Calculations on rhombohedral NaPCO [#160] with SevenNet-0 (machine-learned potential) (remark: without LO-TO splitting) yield a highest zone-center phonon of 1851 cm⁻¹. With PBEsol, we obtain for lime (CaO) ((001)-plane biaxial strain: +3.6%) (remark: without LO-TO splitting) a highest zone-center phonon of 325 cm⁻¹. Experimentally, unstrained CaO (Fm-3m) has a highest zone-centre phonon of 311 cm⁻¹. With PET-OMAD-S (machine-learned potential), we obtain for RhAl3 [Pm-3m] (remark: without LO-TO splitting) a highest zone-center phonon of 377 cm⁻¹. With PET-OMAD-S (machine-learned potential), we obtain for InBNP [R3m] (remark: without LO-TO splitting) a highest zone-center phonon of 923 cm⁻¹. With PET-OMat-S (machine-learned potential), we obtain for alpha-quartz GeO$_2$ [#154] (remark: without LO-TO splitting) a highest zone-center phonon of 886 cm⁻¹. Measurements on GeO2 (P3221) find a highest zone-centre phonon of 960 cm⁻¹ (Raman). Calculations on tetragonal ZnLiSb [#129] with PBEsol (remark: without LO-TO splitting) yield a highest zone-center phonon of 258 cm⁻¹. Calculations on tetragonal WNbGe$_4$ [#123] with MACE-MPA-0 (machine-learned potential) (remark: without LO-TO splitting) yield a highest zone-center phonon of 253 cm⁻¹. With rigid-ion Morse (force field), we obtain for rhombohedral ZnMgO$_2$ [#160] ((0001)-plane biaxial strain: -0.75%) (remark: without LO-TO splitting) a highest zone-center phonon of 654 cm⁻¹.